Simulation summary

Measurements on SrSb2O6 (P-31m) find a volume of 14.35 Å³/atom (294 K, diffraction). With PBEsol, we obtain for PbSb2O6-type SrSb2O6 (P-31m) a volume of 15 Å³/atom. Experiment gives unstrained CdS (F-43m) a volume of 24.81 Å³/atom (diffraction). Calculations on zinc blende cadmium sulfide (F-43m) (under biaxial strain of +2% in the (111) plane) with LDA yield a volume of 25 Å³/atom. As measured, Rh3ScB (Pm-3m) has a volume of 13.56 Å³/atom (diffraction). With r²SCAN, we obtain for Rh3ScB (Pm-3m) a volume of 14 Å³/atom. Experiment gives Mg3Sb2 (P-3m1) at ambient pressure a volume of 26.18 Å³/atom (diffraction). Calculations on Mg3Sb2 (magnesium antimonide) (P-3m1) (external pressure of 4 GPa) with PBEsol yield a volume of 24 Å³/atom. Experiment gives NaF (Fm-3m) a volume of 12.44 Å³/atom (303 K, diffraction). Calculations on B1 sodium fluoride with PBE yield a volume of 13 Å³/atom. With MACE-MPA-0 (machine-learned potential), we obtain for A15 AlMo3 (Pm-3n) (external pressure of 12 GPa) a volume of 15 Å³/atom. As measured, unstrained BAs (F-43m) has a volume of 13.63 Å³/atom (diffraction). With GFN1-xTB (tight binding), we obtain for cubic boron arsenide (F-43m) (+1.5% strain applied along the [111] axis) a volume of 13 Å³/atom. Measurements on BN (F-43m) at ambient pressure find a volume of 5.91 Å³/atom (diffraction). With WC, we obtain for c-boron nitride (external pressure of 8 GPa) a volume of 6 Å³/atom. Calculations on SnSiC2 (P-4m2) with PBE yield a volume of 13 Å³/atom. Experiment gives HfN (Fm-3m) at ambient pressure a volume of 11.53 Å³/atom (diffraction). With PBE, we obtain for B1 hafnium nitride (external pressure of 1.5 GPa) a volume of 12 Å³/atom. Experimentally, RbBr (Fm-3m) has a volume of 40.65 Å³/atom (diffraction). With LDA, we obtain for B1 rubidium bromide a volume of 37 Å³/atom. In experiments on ZnLa (Pm-3m), the volume is 26.37 Å³/atom (diffraction). Calculations on CsCl-type ZnLa with r2SCAN+SOC yield a volume of 26 Å³/atom. With vdW-DF-cx, we obtain for L12 Cu3Pt a volume of 13 Å³/atom. Calculations on AlBAs2 (P-4m2) with PBEsol yield a volume of 18 Å³/atom. With rev-vdW-DF2, we obtain for AlBNAs (R3m) (external pressure of 2 GPa) a volume of 12 Å³/atom. With LAK, we obtain for K4CdSb2 (R-3m) a volume of 46 Å³/atom. Experiment gives unstrained TaAl3 (I4/mmm) a volume of 15.75 Å³/atom (293 K, diffraction). Calculations on D022 tantalum trialuminide (under biaxial strain of -1.2% in the (110) plane) with PET-OMAD-S (machine-learned potential) yield a volume of 15 Å³/atom. Experiment gives AlAs (F-43m) a volume of 22.67 Å³/atom (diffraction). Calculations on AlAs (aluminum arsenide) with GFN1-xTB (tight binding) yield a volume of 22 Å³/atom. Experiment gives GaAs (F-43m) at ambient pressure a volume of 22.59 Å³/atom (diffraction). With PBE+D3, we obtain for GaAs (gallium arsenide) (external pressure of 6 GPa) a volume of 22 Å³/atom. In the lab, Sr (Fm-3m) shows a volume of 56.32 Å³/atom (diffraction). With PBEsol, we obtain for bcc strontium a volume of 51 Å³/atom. Experiment gives Ag (Fm-3m) a volume of 16.87 Å³/atom (diffraction). Calculations on Ag (silver) with PET-OMAD-S (machine-learned potential) yield a volume of 17 Å³/atom. Experimentally, MgTe (P63mc) has a volume of 33.00 Å³/atom (diffraction). With PBE, we obtain for MgTe (magnesium telluride) (Fm-3m) a volume of 27 Å³/atom. Experiment gives GaRh (Pm-3m) a volume of 13.55 Å³/atom (diffraction). Calculations on B2 GaRh with PET-OMAD-S (machine-learned potential) yield a volume of 13 Å³/atom. Calculations on rock salt hafnium carbide with PBE yield a volume of 12 Å³/atom. With PBEsol, we obtain for SnGeO4 (I-4m2) a volume of 12 Å³/atom. Calculations on PtCu2 (I4/mmm) with PET-OMat-S (machine-learned potential) yield a volume of 13 Å³/atom. With PET-OMAD-S (machine-learned potential), we obtain for Al3IrCo2 (P-3m1) a volume of 12 Å³/atom. With PET-OMAD-S (machine-learned potential), we obtain for HfNiSi (F-43m) a volume of 16 Å³/atom. Calculations on tetragonal AuCsBr3 perovskite (I4/mmm) with PBEsol yield a volume of 33 Å³/atom. With PBE, we obtain for D022 titanium trialuminide (+1% strain applied along the [110] axis) a volume of 16 Å³/atom. Experiment gives SnO2 (P42/mnm) a volume of 11.91 Å³/atom (diffraction). Calculations on rutile tin dioxide (P4_2/mnm) (starting from the rutile prototype) with rigid-ion Morse (force field) yield a volume of 12 Å³/atom. When unstrained NbH2 (Fm-3m) is measured, the volume is 7.92 Å³/atom (diffraction). Calculations on fluorite-type niobium dihydride (+2.4% strain applied along the [001] axis) with r²SCAN yield a volume of 8 Å³/atom.